Computed values

Bi<sub>2</sub>S<sub>2</sub>Se (space group Immm, No. 71) / r²SCAN / cell volume per atom 30.2 A^3/atom
Hf2ZrSSe5 (space group Cm) / LDA (remark: doubtful) / electron band mass 0.47 m0
HNZr (space group F-43m, No. 216) / B1WC / cell volume per atom 10.2 A^3/atom
CaK<sub>2</sub>O<sub>4</sub>Pb (space group P2/m, No. 10) / SevenNet-l3i5 (machine-learned potential) / incompressibility 66 GPa
scandium monotelluride (space group P6<sub>3</sub>/mmc, No. 194), pressurized to 4.5 GPa / PET-OMat-S (machine-learned potential) / cell volume per atom 24.0 A^3/atom; vs expt.: ScTe (P63/mmc) at ambient pressure: volume = 24.71 Å³/atom (293 K, diffraction)
PS<sub>2</sub>Se<sub>2</sub>Tl (space group C2, No. 5) / SCAN / theoretical bandgap energy 1.13 eV
Cl<sub>4</sub>Cs<sub>2</sub>RbTl (space group I4/mmm, No. 139), -1% axial strain in the [001] direction / r2SCAN+D3(BJ)-ATM / cell volume per atom 38.0 A^3/atom
NaKSe (space group P4/nmm) / PBEsol / heat of formation -0.89 eV/atom